With r2SCAN, we obtain for YLu3Sb2Se2 in Cm a ΔH_f of -1.6 eV/atom.
With PBEsol, we obtain for TlHSnF6 in P1 a Debye temperature Θ_D from the average sound velocity of 118.6 K.
With PBEsol, we obtain for V4NbSi4 in I4/m a volume per atom of 14 Å³ per atom.
With B3LYP, we obtain for SrAg2Se2 in R-3m a calculated lowest direct band-gap energy E_dir of 1.286 eV.
With r2SCAN+rVV10, we obtain for ordered Cd0.2Zn0.8O in R3m (+3% biaxial strain in the (0001) plane) an E_strained − E_unstrained of 13.94 meV/atom and a mean in-plane stress (negative in compression) of 5.846 GPa.
Calculations on ordered Sc0.25Ga0.25Al0.5N in Pmm2 (+4.5% biaxial strain in the (001) plane) with HSE06 yield a calculated lowest direct band-gap energy E_dir of 3.918 eV.
Calculations on In2SnPb in I-4m2 (+2% uniaxial strain along [010], other dimensions held) with r2SCAN (remark: doubtful) yield a ⟨v_F⟩ of 9.972 10⁵ m/s.
With r2SCAN, we obtain for Hf4RhAu in P4/mmm a ΔH_f of -0.6 eV/atom.
With HSE06, we obtain for PdAgO2 in Pmmm (-1% biaxial strain in the (001) plane) a wavenumber of the lowest-lying optical phonon at the Brillouin zone centre (negative if imaginary) of 121.5 cm^-1.
With PBEsol, we obtain for PtCdAg2 in P-6m2 a density of states within about 0.2 eV of the Fermi energy of 0.370 states/eV per atom, a ⟨v_F⟩ of 8.720 10⁵ m/s, a Hill shear modulus of 40.81 GPa, a Young's modulus E in the Hill approximation of 111.4 GPa, a second-order elastic constant C11 of 211.1 GPa and a second-order elastic constant C12 of 119.2 GPa.
With PBEsol, we obtain for LuMn2Ge2 in Fmmm a length of lattice vector a of 5.428 Å, a unit-cell parameter b of 5.430 Å, a c lattice constant of 10.60 Å, a crystal density of 9.147 g cm⁻³, an average nearest-neighbor distance of 2.500 Å and an average distance from Mn to its 4 nearest neighbors of 2.378 Å.
Calculations on PbSi5C6 in P31m with GW (G0W0@r2SCAN) yield a calculated lowest direct band-gap energy E_dir of 3.268 eV.
With HSEsol, we obtain for RuPd5 in P-62m a density of states within about 0.2 eV of the Fermi energy of 1.093 states/eV per atom.
Calculations on Ir in I4/mmm with AM05 yield a density of states within about 0.2 eV of the Fermi energy of 1.215 states/eV per atom and a ⟨v_F⟩ of 6.408 10⁵ m/s.
With r2SCAN+D3(BJ)-ATM+SOC, we obtain for Ta8Hg in I4/mmm a density of states within about 0.2 eV of the Fermi energy of 0.747 states/eV per atom.
Calculations on ZnTaPt2 in Pmm2 with PBEsol yield a resistivity ρ at 300 K of 29 μΩ cm.
With r2SCAN, we obtain for Zn3Al in Pm-3m a density of states within about 0.4 eV of the Fermi energy of 0.270 states/eV per atom.
Calculations on SnBi4Se7 in P-3m1 with vdW-DF-cx yield a ΔH_f of -0.4 eV/atom.
With HSE06@PBE, we obtain for MgGeN2 in R-3m (-1% uniaxial strain along [11-20]) a calculated bandgap energy of 3.6 eV. Experiment gives MgGeN2 (Pna21) a band gap of 4.28 eV (film, optical transmittance).
With r2SCAN, we obtain for MgLaRhGe2 in I-4m2 (remark: doubtful) an intraband plasma energy for polarisation parallel to the c axis of 3.177 eV.
Calculations on TiOs2Sn in Fm-3m with r2SCAN yield a crystal density of 14.61 g cm⁻³, an average nearest-neighbor distance of 2.723 Å, a length of lattice vector a of 6.289 Å and a mean bond length between the Sn site and its 8 nearest neighbours of 2.723 Å.
Calculations on HfPd3 in Pm-3m with r2SCAN+SOC yield a density of states within about 0.2 eV of the Fermi energy of 0.198 states/eV per atom.
With HSE06, we obtain for HfPt2Zn in P4/mmm a ΔH_f of -0.9 eV/atom.
With PBEsol, we obtain for Y6Sb3Te2Se in C2/m a density of states within about 0.4 eV of the Fermi energy of 0.384 states/eV per atom.